DFT results

Task: estimate the GGA-PBEsol result for Y2AsPO8 (I-4m2, tetragonal).
Answer: longitudinal wave velocity of the polycrystalline aggregate 6.962 km/s, polycrystalline transverse sound velocity 3.618 km/s and Debye temperature from elastic wave velocities 519.4 K

Q: What does MACE-MPA-0 (machine-learned potential) give for TaWTiRu (F-43m, cubic)?
A: The longitudinal wave velocity of the polycrystalline aggregate is 5.281 km/s, the polycrystalline transverse sound velocity is 2.407 km/s and the Debye temperature from elastic wave velocities is 321.6 K.

Task: estimate the GGA-PBEsol result for cubic niobium(III) nitride.
Answer: longitudinal wave velocity of the polycrystalline aggregate 7.830 km/s, polycrystalline transverse sound velocity 4.022 km/s and Debye temperature from elastic wave velocities 612.6 K
In the lab, it shows a Debye temperature of 363 K (calorimetric, heat capacity). In the lab, NbN (hexagonal epsilon-NbN, P63/mmc) shows a longitudinal speed of sound of 8.77 km/s (ceramic, 300 K, ultrasonic interferometry) and a transverse speed of sound of 4.91 km/s (ceramic, 300 K, ultrasonic interferometry).

Q: What does GGA-PBEsol give for B3 zinc monoxide ((111) in-plane biaxial strain of +3%)?
A: The longitudinal wave velocity of the polycrystalline aggregate is 5.693 km/s, the polycrystalline transverse sound velocity is 2.767 km/s and the Debye temperature from elastic wave velocities is 402.4 K.
When unstrained ZnO (P63mc) is measured, the transverse speed of sound is 3 km/s. When unstrained ZnO (hexagonal, point group 6mm, P63mc) is measured, the longitudinal speed of sound is 6400 m/s, or 6.4 km/s (single crystal, extensional mode). When unstrained ZnO (wurtzite, P63mc) is measured, the Debye temperature is 416 K (calorimetric, low-temperature limit).